{"compound": "HfNb2Mo3N6", "space_group": "P3m1", "method": "DFT-PBEsol", "volume [Å³/atom]": 10.3}
{"compound": "C6 Si5 Sn1", "space_group": "R3, no. 146", "method": "PET-OMat-S (machine-learned potential)", "energy of formation [eV/atom]": -0.04}
{"compound": "As1 In3 Sb2", "space_group": "Imm2, no. 44", "method": "HSEsol", "remark": "doubtful: the step to a band edge, which was taken from another method's bands, may not hold here", "calculated band gap [eV]": 0.00}
{"compound": "NbAg", "space_group": "Pm-3m", "method": "r2SCAN+rVV10", "volume [Å³/atom]": 17.7}
{"compound": "ordered As2S0.5Se2.5", "system": "two-dimensional structure", "method": "DFT-PBEsol", "energy of formation [eV/atom]": -0.12}
{"compound": "HfZr2Fe", "space_group": "P4/mmm", "method": "PET-OMat-S (machine-learned potential)", "remark": "without LO-TO splitting", "top optical phonon [cm-1]": 211}
{"compound": "fcc Pt", "method": "EAM (force field)", "volume [Å³/atom]": 15.1, "experiment": "volume = 15.08 Å³/atom (diffraction)"}
{"compound": "ordered AgInSe0.5Te1.5", "space_group": "C2, no. 5", "system": "biaxially strained by +1.2% in the (001) plane", "method": "DFT-PBEsol", "calculated band gap [eV]": 0.00}
{"compound": "body-centered cubic Ta", "method": "DFT-PBEsol", "elastic constant C44 [GPa]": 77.12, "Drude plasma energy (mean over directions) [eV]": 9.114, "resistivity times mean free path, ρλ (mean over directions) [10⁻¹⁶ Ω m²]": 4.117, "Poisson's ratio (Hill average)": 0.349, "longitudinal speed of sound in a polycrystal [km/s]": 4.225, "transverse speed of sound in a polycrystal [km/s]": 2.035, "experiment": "C44 = 82.3 GPa (single crystal, resonant ultrasound spectroscopy), plasma energy = 6.2 eV, Poisson's ratio = 0.342 (bcc), longitudinal speed of sound = 4.15 km/s (ultrasonic), transverse speed of sound = 2036 m/s (293 K)"}
{"compound": "ordered YRuGe0.5Si0.5", "space_group": "Pmn21, no. 31", "method": "DFT-PBE", "volume [Å³/atom]": 18.5}
{"compound": "ordered Cd0.5Zn0.5Te", "space_group": "I-42d, no. 122", "method": "DFT-PBEsol", "density [g/cm³]": 5.866, "mean distance to the nearest neighbour [Å]": 2.670, "lattice constant a [Å]": 6.276, "lattice constant c [Å]": 12.45, "shortest distance from Cd to another atom [Å]": 2.797}
{"compound": "ordered PbHf0.5Ti0.5O3", "space_group": "P4mm, no. 99", "method": "DFT-PBEsol", "energy of formation [eV/atom]": -2.52}
{"compound": "ordered In0.5Ga0.25Al0.25N", "space_group": "P3m1, no. 156", "system": "P3m1 ordered phase, 20% dissimilar pairs", "method": "GFN1-xTB (tight binding)", "volume [Å³/atom]": 15.0}
{"compound": "SnGeO4", "space_group": "Cmmm", "system": "+2% biaxial strain in the (001) plane", "method": "DFT (LDA)", "remark": "without LO-TO splitting", "top optical phonon [cm-1]": 755}
{"compound": "Mn1 Zn3", "space_group": "P63/mmc, no. 194", "system": "[1-100] axis strained uniaxially by +2%", "method": "DFT-PBEsol", "mean transverse strain [%]": -0.575}
{"compound": "Al2 In1 Sb3", "space_group": "P1, no. 1", "system": "[001] axis strained uniaxially by +4.5%", "method": "r2SCAN+D3(BJ)-ATM", "hole mass (harmonic mean over directions) [m_e]": 0.141, "energy relative to the unstrained cell [meV/atom]": 14.49, "uniaxial stress, positive in tension [GPa]": 3.378}